Computed values

CaMgS2 in P4/mmm, tetragonal (+1.2% biaxial strain in the (001) plane) was studied in r²SCAN+D4, where its energy relative to the unstrained cell equals 2.977 meV/atom and its mean in-plane stress, positive in tension equals 1.848 GPa.
In2Al3As5 in R3m was studied in WC (remark: doubtful: it includes the strain energy of another functional's geometry), where its energy of formation equals -0.33 eV/atom.
Within DFT (LDA), Pd2B in P63/mmc, hexagonal is found to have a volume of 11.9 Å³/atom. Experiment gives Pd2B (Pnnm) a volume of 12.47 Å³/atom (diffraction).
Within hybrid DFT (HSE06), ordered Na1.75Li0.25O in Imm2, orthorhombic is found to have a highest zone-centre vibration of the computed cell of 432.0 cm⁻¹ and an energy of mixing from Li2O and Na2O in the P42/mnm structure of 26.34 meV/atom.
Within mBEEF, CrBiO4 in C2/c, monoclinic (remark: doubtful: it includes the strain energy of another functional's geometry) is found to have an energy of formation of -1.63 eV/atom.
Within DFT-PBEsol, α-TeO2 in P41212 (-3% biaxial strain in the (110) plane, other dimensions held) is found to have an energy relative to the unstrained cell of 13.89 meV/atom and a mean in-plane stress, positive in tension of -5.751 GPa.
Within MACE-MPA-0 (machine-learned potential), ZrTiPd in P4/nmm, tetragonal is found to have an elastic constant C44 of 47.75 GPa, a Poisson's ratio (Hill average) of 0.369, a longitudinal speed of sound in a polycrystal of 4.766 km/s, a transverse speed of sound in a polycrystal of 2.170 km/s and an elastic Debye temperature of 277.0 K.
Within PET-OMat-S (machine-learned potential), Ta3Co2Cu in P-3m1, trigonal is found to have a shear modulus (Hill average) of 35.25 GPa, a Young's modulus (Hill average) of 99.53 GPa, an elastic constant C11 of 272.6 GPa, an elastic constant C12 of 161.8 GPa, an elastic constant C13 of 131.1 GPa and an elastic constant C33 of 299.5 GPa.
Within hybrid DFT (HSE06), BaTi2P2 in I4/mmm is found to have a lowest optical phonon at the zone centre (negative if imaginary) of 83.73 cm⁻¹.
Within B3LYP, NaLa2InTe4 in P2/m is found to have an elastic Debye temperature of 165.7 K.
HgZn2S2Te in P3m1, trigonal was studied in DFT (r2SCAN) (remark: doubtful: the gap is so narrow that the bands may be inverted), where its hole mass (harmonic mean over directions) equals 0.176 m_e.
Within DFT (r2SCAN), CaHf2Ir2 in I4/mmm, tetragonal (on the lattice of CaNb2Ir2) is found to have a density of states within about 0.2 eV of the Fermi level of 0.659 states/eV per atom, a Drude plasma energy (mean over directions) of 3.931 eV, a Drude plasma energy (in the basal plane) of 3.443 eV, a Drude plasma energy (along c) of 4.760 eV, a resistivity times mean free path, ρλ (mean over directions) of 14.62 10⁻¹⁶ Ω m² and a resistivity times mean free path, ρλ (in the basal plane) of 18.08 10⁻¹⁶ Ω m².
ScCu2InO4 in P-3m1, trigonal was studied in DFT (r2SCAN) (remark: doubtful: two programs disagree under PBEsol), where its lattice thermal conductivity across the c axis at 300 K equals 19.58 W/(m K) and its mean lattice thermal conductivity at 300 K with a single isotope of each element equals 22.59 W/(m K).
MgP2 in Pna21, orthorhombic was studied in DFT-PBEsol, where its bulk modulus equals 56 GPa.
ordered Mo0.75W0.25O3 in Cm, monoclinic was studied in DFT-PBEsol (remark: doubtful), where its mean electron mass equals 0.42 m_e.
Within RPA@r²SCAN, KYSSe in R3m, rhombohedral is found to have an energy of formation of -2.15 eV/atom.